First-principles data

Task: estimate the r2SCAN+rVV10 result for PtSe4 (space group P21/c).
Answer: total magnetic moment per atom 0.0 μ_B/atom

Q: What does DFT (r2SCAN) give for Hf3Be2C4 (space group C2/c)?
A: The mass per unit volume is 10.07 g/cm3, the energy relative to competing phases is 382 meV atom⁻¹, the cohesive energy per atom is 6.81 eV atom⁻¹ and the electronic DOS g(E_F) is 0.01 per eV per atom.

Task: estimate the DFT (r2SCAN) result for LiSiB (space group F-43m).
Answer: volume 10 Å^3/atom

Task: estimate the DFT (r2SCAN) result for Sc2HOS (space group P3m1).
Answer: E_form -2.3 eV atom⁻¹

Task: estimate the DFT (r2SCAN) result for Sr2Mg2Cu3Zn12 (space group R-3m).
Answer: shear modulus G 43 GPa and modulus of elasticity 108 GPa

Q: What does DFT (r2SCAN) give for RbGeCl3 (space group Pnma)?
A: The volume is 28 Å^3/atom.
In the lab, RbGeCl3 (P21/m) shows a volume of 30.86 Å³/atom (diffraction).

Q: What does DFT-LDA give for Li4Bi3 (space group Immm)?
A: The incompressibility is 38 GPa.

Task: estimate the DFT (r2SCAN) result for Ti4GeB4N (space group R3m).
Answer: mass per unit volume 5.22 g/cm3, energy relative to competing phases 32 meV atom⁻¹, cohesive energy per atom 6.38 eV atom⁻¹ and electronic DOS g(E_F) 0.28 per eV per atom